CsCl-type PtSc by DFT-PBEsol => B0 151 GPa
tetragonal BaCaCl₂F₂ (space group P4mm), +1.6% uniaxial strain along [001], other dimensions held by DFT (LDA) (remark: without LO-TO splitting) => highest-frequency Γ mode without LO–TO splitting 318 cm^-1
rhombohedral Al₂N₅Sc₃ (space group R3̄m) by WC => calculated direct gap Eg,dir 1.457 eV
Fe3CoNi3 (space group Imm2) by DFT-r2SCAN => density of electronic states g(E) within roughly 0.2 eV on either side of the Fermi level 0.746 states/eV per atom, spin polarization ratio near the Fermi energy -64.97 %, max. atomic spin moment ms 2.900 Bohr magnetons
LiAgB2C2 (space group P-3m1) by DFT-PBE => density of electronic states g(E) within roughly 0.2 eV on either side of the Fermi level 0.089 states/eV per atom
YSc6N7 (space group R-3m), -1.5% biaxial strain in the (0001) plane, other dimensions held by DFT-PBEsol => mean NN distance 2.235 Å, minimum first-shell coordination distance d_min of Y 2.331 Å, distance from Y to its farthest first-shell neighbor 2.331 Å
tetragonal Co₂NiSi₆ (space group I4/mmm), +1.6% biaxial strain in the (110) plane by vdW-DF2 => density of electronic states g(E) within roughly 0.2 eV on either side of the Fermi level 0.304 states/eV per atom, ΔE vs. the undeformed cell 3.446 meV atom⁻¹, avg. in-plane stress (+ = tension) 2.357 GPa
orthorhombic AsIn₃Sb₂ (space group Imm2), +2.25% biaxial strain in the (001) plane by PBE+rVV10L => ΔE vs. the undeformed cell 5.566 meV atom⁻¹, avg. in-plane stress (+ = tension) 1.166 GPa
monoclinic hafnium trisulfide (space group P2₁/m) by DFT-HSE06 => calculated direct gap Eg,dir 1.981 eV; vs expt.: HfS3 (monoclinic ZrSe3-type, P21/m): smallest direct gap 2.3 eV (nanostructure, UV-vis-NIR absorption)
L21 InMnNi₂ by DFT-PBEsol => volume 13.2 Å³ per atom; vs expt.: volume 14.01 Å³/atom (diffraction)
BiTeF (space group P63mc) by r²SCAN+D3(BJ) => volume 27.0 Å³ per atom
SnSeTe (space group P-6m2) by rev-vdW-DF2 => E_f -0.09 eV atom⁻¹
CoNiAl2 (space group P4/mmm), at 16 GPa by DFT (LDA) => relative volume change -6.775 %
Na8MnO6 (space group P63cm) by PBE+U => volume 14.9 Å³ per atom
orthorhombic CrO₈V₃ (space group Cmmm), +1.5% biaxial strain in the (001) plane by DFT-HSE06 => max. atomic spin moment ms 2.316 Bohr magnetons
GeSb (space group Fm-3m), +2% biaxial strain in the (001) plane by DFT-r2SCAN (remark: doubtful) => DOS(EF) 0.486 states/eV per atom
monoclinic GeO₈Si₃ (space group C2/m), -2.4% biaxial strain in the (001) plane by DFT-PBE => ΔE vs. the undeformed cell 15.02 meV atom⁻¹, avg. in-plane stress (+ = tension) -11.99 GPa
rhombohedral CrS₂Tl (space group R3̄m) by DFT-PBE (remark: not the ground state; doubtful) => density of electronic states g(E) within roughly 0.4 eV on either side of the Fermi level 0.583 states/eV per atom
orthorhombic BaCoO₃Sr (space group Imm2), at 3 GPa by DFT-PBEsol => density of electronic states g(E) within roughly 0.2 eV on either side of the Fermi level 0.709 states/eV per atom, spin polarization ratio near the Fermi energy -78.92 %, max. atomic spin moment ms 1.086 Bohr magnetons
tetragonal Br₈Cs₄FeLi (space group P4/mmm) by PET-OMat-S (machine-learned potential) => shear modulus (VRH average) 3.01 GPa, VRH Young's modulus 7.87 GPa, elastic constant C11 11.46 GPa, elastic constant C12 3.89 GPa, elastic constant C13 3.65 GPa, elastic constant C33 15.85 GPa
rhombohedral Mg₄O₇Zn₃ (space group R3m), +1% biaxial strain in the (0001) plane by DFT-PBEsol => unit-cell parameter a 3.030 Å, c-axis lattice parameter 50.98 Å, ρ_calc 4.983 g/cm^3, mean NN distance 2.122 Å, minimum first-shell coordination distance d_min of O 2.109 Å, distance from O to its farthest first-shell neighbor 2.148 Å
tetragonal CdP₂V₂ (space group P4mm), at 10 GPa by DFT-PBEsol => density of electronic states g(E) within roughly 0.2 eV on either side of the Fermi level 0.611 states/eV per atom
rhombohedral PbSe₂Zn (space group R3m), on the lattice of PbCdSe2 by rev-vdW-DF2 => mean NN distance 2.654 Å, average distance from the Zn site to its 4 nearest neighbors 2.569 Å
orthorhombic Nb₂Si₄TiZr (space group Pmm2), at 10 GPa by DFT-PBE => density of electronic states g(E) within roughly 0.2 eV on either side of the Fermi level 0.525 states/eV per atom
Cd6SeSTe4 (space group P3) by DFT (LDA) => E_f -0.42 eV atom⁻¹
hafnium dioxide, freestanding sheet by DFT-r2SCAN => calculated direct gap Eg,dir 5.646 eV
Se₄TiZr, freestanding sheet by GFN1-xTB (tight binding) => lowest zone-center optical phonon frequency (negative if imaginary) 29.85 cm^-1
hexagonal BaSb₂ (space group P6/mmm) by PBE+D3 => density of electronic states g(E) within roughly 0.2 eV on either side of the Fermi level 0.567 states/eV per atom, Fermi-surface average of vF 4.947 10⁵ m/s, shear modulus (VRH average) 10.11 GPa, VRH Young's modulus 27.51 GPa, elastic constant C11 65.08 GPa, elastic constant C12 52.85 GPa
Bi₂Se₂Te, freestanding sheet, +1.5% biaxial strain in its plane by DFT-PBE => EA 5.05 eV
orthorhombic AsGa₂P (space group Pmn2₁), -1% biaxial strain in the (001) plane by PBE+D3(BJ) => ΔE vs. the undeformed cell 1.748 meV atom⁻¹, avg. in-plane stress (+ = tension) -1.266 GPa
HfSi3C4 (space group Pm), at 3 GPa by GFN1-xTB (tight binding) (remark: doubtful: it relaxed to a cell whose proportions differ from the given one's by over 8%) => volume 14.2 Å³ per atom
orthorhombic HfO₆Sr₂Zr (space group Pmm2) by DFT-PBEsol (remark: doubtful) => reciprocal of the direction-averaged inverse hole effective mass 1.367 m₀